According to r²SCAN+rVV10, the orthorhombic Sc<sub>7</sub>Ge<sub>2</sub>Te<sub>2</sub>(010) surface (Imm2, #44) (13.7 Å film) has a γ<sub>surf</sub> of 1.64 J/m^2.

According to PBE0@PBE, a sheet of SbInSeTe2 (R3m) (2 layers) has a calculated bandgap energy of 1.30 eV.

According to BEEF-vdW, In5S8 (I-4m2) has a D(E) averaged from about 0.4 eV below to about 0.4 eV above E<sub>F</sub> of 0.745 states/eV per atom.

At the r²SCAN level, Ga substituting for Au in CaAu2In (Fm-3m) (1 in 16) shows a lattice constant a of 6.989 Å, an average of the 8 shortest interatomic distances from the doping site of 3.054 Å and a relative variation of the volume per atom of 0.119 %.

According to r²SCAN+rVV10, an In-for-Zn substitution (In<sub>Zn</sub>) (site 2 of 3) in orthorhombic Sr<sub>2</sub>Zn<sub>4</sub>AlSn<sub>3</sub> (C222, #21) (1 in 12) has a ΔE<sub>sub</sub> of 0.29 eV.

According to r²SCAN, a Fe-for-Mn substitution (Fe<sub>Mn</sub>) in cubic MnPd<sub>2</sub>In (Fm-3m, #225) (1 in 8) (remark: doubtful: the run may have ended in a false, metastable or unconverged electronic or spin state) has a D(E) averaged from about 0.4 eV below to about 0.4 eV above E<sub>F</sub> of 0.442 states/eV per atom and a degree of spin polarisation around E<sub>F</sub> of -21.88 %.

According to PBEsol, a neutral Sb vacancy defect (v<sub>Sb</sub>) (site 4 of 4) in trigonal In<sub>3</sub>AsSb<sub>2</sub> (P3m1, #156) (36-atom cell) has a calculated energy separation between the highest filled and lowest empty states of 0.000 eV.

According to r²SCAN+SOC, a Pb-for-Si substitution (Pb<sub>Si</sub>) in B2 iron monosilicide (1 in 16) has a ΔE<sub>sub</sub> of 5.62 eV.

At the PBEsol level, neutral antisite Ge on the Mn sublattice (Ge<sub>Mn</sub>) (next to 8 Mn and 4 Si) in tetragonal ordered Mn<sub>3</sub>Ge<sub>0.5</sub>Si<sub>0.5</sub> (P4/mmm, #123) (32-atom cell) shows a D(E) averaged from about 0.4 eV below to about 0.4 eV above E<sub>F</sub> of 1.029 states/eV per atom, a degree of spin polarisation around E<sub>F</sub> of 39.68 %, a total spin moment m<sub>s</sub> of the cell of 39.81 μB and a largest on-site spin moment of 1.851 μB.

According to DD-r²SCANH, a Ge-for-Sn substitution (Ge<sub>Sn</sub>) in rhombohedral ZnSnO<sub>3</sub> (zinc metastannate) (R32, #155) (7.14% Ge) has a calculated widest DOS gap near the Fermi level E<sub>F</sub> of 4.152 eV and a calculated energy separation between the highest filled and lowest empty states of 4.152 eV. Experiment gives ZnSnO3 (phase not stated) a band gap of 3.5 eV (1e+20 carriers per cm³).

According to r²SCAN, orthorhombic ordered ScSe<sub>0.75</sub>S<sub>0.25</sub> (Cmmm, #65) has a D(E) averaged from about 0.4 eV below to about 0.4 eV above E<sub>F</sub> of 0.500 states/eV per atom.

According to PBEsol, an As-for-Ge substitution (As<sub>Ge</sub>) (next to 2 Ge and 8 Ti) in monoclinic Ti<sub>4</sub>TaGe<sub>3</sub> (C2/c, #15) (1 in 12) (remark: doubtful: it relaxed to a cell whose proportions differ from the given one's by over 8%) has a ΔE<sub>sub</sub> of -0.34 eV.

At the BEEF-vdW level, the tetragonal Sc<sub>2</sub>RuZn<sub>2</sub>(110) surface (I4/mmm, #139) (9.1 Å film) shows a work function φ of 4.15 eV.

According to optB88-vdW, a (001)-oriented film of LaPd<sub>4</sub>Sn<sub>6</sub> (about 10 Å thick (on the ordered crystal's own axes)) has a calculated bandgap energy of 0.00 eV.

At the PBEsol level, an In-for-Zn substitution (In<sub>Zn</sub>) (site 1 of 3) in trigonal CdHg<sub>2</sub>Zn<sub>3</sub>S<sub>6</sub> (P3m1, #156) (1 in 12) (remark: doubtful) shows a ΔE<sub>sub</sub> of 0.99 eV.

At the LDA level, an atomically thin sheet of monoclinic SnCl<sub>2</sub> (tin(II) chloride) (C2/m, #12) (1 layer) shows a conduction band minimum below the vacuum level of 4.21 eV.

At the HSE06 level, a neutral Ag vacancy defect (v<sub>Ag</sub>) in rhombohedral Ti<sub>2</sub>AgAl<sub>3</sub> (R-3m, #166) (24-atom cell, from the pure elements) (remark: doubtful: it includes the strain energy of another functional's geometry) shows a defect formation energy of 0.58 eV.

According to HSE06, a Ti-for-Y substitution (Ti<sub>Y</sub>) in tetragonal Y<sub>2</sub>Pt<sub>9</sub>Sb (P4/mmm, #123) (1 in 4) (remark: doubtful: it includes the strain energy of another functional's geometry) has a ΔE<sub>sub</sub> of 0.75 eV.

At the PBEsol level, hexagonal Ru<sub>3</sub>Ni<sub>3</sub>GeSi<sub>2</sub> (P-62m, #189) shows a formation energy from the elements of -0.48 eV atom⁻¹.

At the HSE06 level, the (001) surface of CaLaSe2 (I41/amd) (11.9 Å film) (remark: doubtful) shows a work function φ of 2.13 eV.

According to MACE-MPA-0 (machine-learned potential), the monoclinic InGa<sub>2</sub>P<sub>3</sub>(100) surface (C2, #5) (11.8 Å film) has a γ<sub>surf</sub> of 0.65 J/m^2.

According to r²SCAN, the orthorhombic RaMg<sub>2</sub>S<sub>3</sub>(010) surface (Immm, #71) (10.4 Å film) has a calculated min. direct gap of 2.751 eV.

According to optPBE-vdW, a neutral Au vacancy defect (v<sub>Au</sub>) (site 1 of 3) in orthorhombic MnAu<sub>5</sub>Zn<sub>2</sub> (Pbam, #55) (32-atom cell) has a D(E) averaged from about 0.4 eV below to about 0.4 eV above E<sub>F</sub> of 0.410 states/eV per atom, a degree of spin polarisation around E<sub>F</sub> of -22.26 %, a total spin moment m<sub>s</sub> of the cell of 15.74 μB and a largest on-site spin moment of 3.833 μB.

At the LDA level, a neutral As vacancy defect (v<sub>As</sub>) (site 3 of 5) in orthorhombic ordered Ga<sub>0.125</sub>Al<sub>0.875</sub>As (Amm2, #38) (64-atom cell) shows a calculated widest DOS gap near the Fermi level E<sub>F</sub> of 1.066 eV and a calculated energy separation between the highest filled and lowest empty states of 0.000 eV.

At the r²SCAN level, orthorhombic SiO<sub>2</sub> (silicon dioxide) (Ibam, #72) shows a mean atomic volume of 12.9 Å³ per atom. In the lab, SiO2 (P3221) shows a volume of 12.55 Å³/atom (diffraction).

At the MS-B86bl level, the tetragonal Mg<sub>3</sub>PtPd<sub>2</sub>(101) surface (P4/mmm, #123) (11.5 Å film) (remark: doubtful: it includes the strain energy of another functional's geometry) shows a γ<sub>surf</sub> of 1.55 J/m^2.

According to LDA, orthorhombic ordered GaP<sub>0.6</sub>As<sub>0.4</sub> (Imm2, #44) has a directionally averaged hole effective mass (harmonic mean) of 0.147 m₀.

According to HSE06, YScN2 (C2/m) has a calculated widest DOS gap near the Fermi level E<sub>F</sub> of 1.033 eV and a calculated energy separation between the highest filled and lowest empty states of 1.033 eV.

At the r²SCAN+D3(BJ) level, the rhombohedral Ga<sub>5</sub>NP<sub>3</sub>As(11-20) surface (R3m, #160) (3.8 Å film) shows an IP of 5.92 eV.

According to LDA, a neutral Li vacancy in Li3BaTa4O12 (Im-3) (40-atom cell, from the pure elements) (remark: doubtful: it includes the strain energy of another functional's geometry) has a defect formation energy of 1.91 eV.

According to r²SCAN, a Co-for-Mn substitution (Co<sub>Mn</sub>) in tetragonal La<sub>2</sub>MnPt<sub>4</sub>Si<sub>3</sub> (P-4m2, #115) (1 in 4) (remark: not the ground state) has a lattice constant a of 4.298 Å, a cell parameter along the c axis of 10.04 Å, an average of the 4 shortest interatomic distances from the doping site of 2.494 Å and a relative variation of the volume per atom of -0.484 %.

At the PBEsol level, triclinic Sr<sub>2</sub>Cd<sub>11</sub>C<sub>13</sub>N<sub>26</sub> (P-1, #2) (close pair) shows a binding energy E<sub>b</sub> of the defect pair (negative for attraction) of 0.028 eV.